Calculated properties

We ran hybrid DFT (HSE06) on SiSe (Cmc2_1) and found that its calculated bandgap energy is 1.27 eV.
When monoclinic SrNb2O6 is calculated with Boltzmann equation in r²SCAN, the r2SCAN BTE coherent share of κ_lat at room temperature is 14.49 %, the κL,max/κL,min at room temperature (r2SCAN, BTE) is 1.43, the minimum over directions of the lattice thermal conductivity κl at room temperature from r2SCAN Boltzmann transport is 3.56 W m⁻¹ K⁻¹, the ⟨Γ/ω⟩ (phonon BTE, r2SCAN, 300 K) is 2.22 % and the average lattice thermal conductivity at room temperature (r2SCAN) is 4.08 W m⁻¹ K⁻¹.
When Zr2Ir3In2(01-18) surface (R3m) is calculated with DFT (r2SCAN), the surface formation energy is 1.65 J m-2.
When tetragonal ZrAl3 is calculated with anisotropic Eliashberg theory in r²SCAN, the r2SCAN superconducting critical temperature from the anisotropic Eliashberg equations with any spin–orbit coupling (SOC) correction applied is 0.0 K.
We ran hybrid DFT (HSE06) on InAlO2 (R-3m) (temperature: 300) (remark: metallic, and in good metals electrons carry most of the heat; the lattice part leaves out scattering by electrons, so may be too high) and found that its largest eigenvalue of the κl tensor at room temperature (HSE06 + BTE) is 40.92 W m⁻¹ K⁻¹, its κL,avg (300 K, isotopically pure, BTE, HSE06) is 35.56 W m⁻¹ K⁻¹, its τ_4ph⁻¹/τ_tot⁻¹ for heat-carrying phonons at room temperature (HSE06, Boltzmann equation) is 10.6 %, its phonon mean free path at 50% cumulative lattice thermal conductivity at room temperature (BTE, HSE06) is 56.2 nm, its 300 K lattice thermal conductivity (LTC) along a from the Peierls–Boltzmann equation using HSE06 is 40.92 W m⁻¹ K⁻¹ and its κph,b (300 K, HSE06 BTE) is 40.92 W m⁻¹ K⁻¹.
When Ho3Tm2S6 (C2/m) is calculated with DFT (r2SCAN), the mass density is 7.07 g/cc, the energy relative to competing phases is 2 meV atom⁻¹ and the DOS at the Fermi level is 0.34 per eV per atom.
When YAgSi (P-62m) is calculated with DFT (r2SCAN), the shear modulus is 59 GPa and the E-modulus is 147 GPa.
We ran Boltzmann equation in r²SCAN on ordered CaTe0.75S0.25 (R3m) (temperature: 300, grain: 20) and found that its average lattice thermal conductivity at room temperature from the Boltzmann transport equation with r2SCAN is 1.89 W m⁻¹ K⁻¹, its minimum over directions of the lattice thermal conductivity κl at room temperature from r2SCAN Boltzmann transport is 0.94 W m⁻¹ K⁻¹, its κL,max/κL,min at room temperature (r2SCAN, BTE) is 2.52, its ⟨Γ/ω⟩ (phonon BTE, r2SCAN, 300 K) is 2.26 %, its r2SCAN BTE coherent share of κ_lat at room temperature is 4.14 % and its orientationally averaged lattice thermal conductivity κ_lat for 20 nm grains at room temperature from the Boltzmann transport equation with r2SCAN is 1.14 W m⁻¹ K⁻¹.
We ran DFT (r2SCAN) on the (10-1) surface of Y6BeSe5 (C2/m) and found that its workfunction is 2.91 eV.
When ZrRh3B(221) surface (Pm-3m) is calculated with DFT (r2SCAN), the surface formation energy is 2.35 J m-2.
When Rb2Mo(O2)4 (P2_1/c) is calculated with r²SCANh, of the electrons alone, at long wavelengths, the n_max − n_min is 0.016 and the index of refraction (n) is 1.619.
When Ti3CBi (Cmcm) is calculated with DFT (r2SCAN), the shear modulus is 56 GPa and the E-modulus is 146 GPa.
We ran hybrid DFT (HSE06) on La2PtO4 (I4/mmm) and found that its calculated minimum vertical gap between the valence and conduction bands is 2.27 eV.
We ran DFT (r2SCAN) on the (100) surface of ThFe4Al8 (I4/mmm) and found that its surface formation energy is 1.63 J m-2.
When HgZnO2 (R-3m) is calculated with hybrid DFT (HSE06) (remark: or more), the min[E_CB2(k) − E_CB1(k)] for k near the CBM (HSE06) is 3 eV.
When rocksalt ZrN (Fm-3m) is calculated with r²SCAN, from the optical spectrum, the Drude plasma energy ħω_p is 8.89 eV. As measured, ZrN (Fm-3m) has a plasma energy of 8.08 eV (film, Drude-Lorentz fit to a published dielectric function).
We ran PBEsol+DMFT at 600 K with U = 6 eV and no U on the anions on MnFeO3 (Ibca) (u: 6.0, double counting: following, bands: pbesol, kelvin: 600, wavelength: 633) and found that its paramagnetic gap from the DMFT optics calculation is 0.8 eV, its reflectivity at 633 nm (DMFT) is 17 %, its α(633 nm) from DMFT is 10.3 per μm, its E(α = 5 μm⁻¹) in DMFT (insulator) is 1.1 eV and its solar-weighted absorptance of the 200-nm-thick insulator film from dynamical mean-field theory is 72 %.
When hexagonal YGaO3 (P6_3cm) is calculated with DFT (r2SCAN), the optical dielectric constant calculated with r2SCAN is 3.90.
We ran r²SCAN+rVV10 on trirutile ZnTa2O6 and found that its shear modulus is 91 GPa and its E-modulus is 238 GPa.
We ran Meep, on r²SCAN on Sc2SbS (R-3m) and found that its wire grid polarizer contrast ratio at 365 nm is 20.5 dB and its wire-grid polarizer transmittance at 365 nm is 65 %.
We ran Boltzmann equation in r²SCAN on AgCuHgSiS4 (Pc) (temperature: 300) and found that its average lattice thermal conductivity at room temperature from the Boltzmann transport equation with r2SCAN is 0.64 W m⁻¹ K⁻¹, its minimum over directions of the lattice thermal conductivity κl at room temperature from r2SCAN Boltzmann transport is 0.52 W m⁻¹ K⁻¹, its κL,max/κL,min at room temperature (r2SCAN, BTE) is 1.38, its r2SCAN average phonon linewidth-to-frequency ratio at room temperature is 5.3 % and its proportion of the phonon thermal conductivity due to interband tunnelling at room temperature in r2SCAN is 23.18 %.
When Cd(NH2)I (Pmma) is calculated with r²SCAN+D4, the mass density is 4.56 g/cc and the energy relative to competing phases is 6 meV atom⁻¹.
When Pd5InAl2 (I4/mmm) is calculated with DFT (r2SCAN), the current spin polarization (I_maj − I_min)/(I_maj + I_min) is 0.00 %, the smallest principal value of the plasma frequency tensor is 5.67 eV, the free-carrier plasma frequency along the direction where it is highest is 6.71 eV, the resistivity–mean free path product is 11.2 10⁻¹⁶ Ω m², the ρ0λ along the optimal transport axis is 9.4 10⁻¹⁶ Ω m² and the (ρλ)_max (worst axis) is 12.4 10⁻¹⁶ Ω m².
When TlLa4Te3 (I4/mmm) is calculated with r²SCAN+rVV10, the atomic volume is 34.1 Å^3/atom.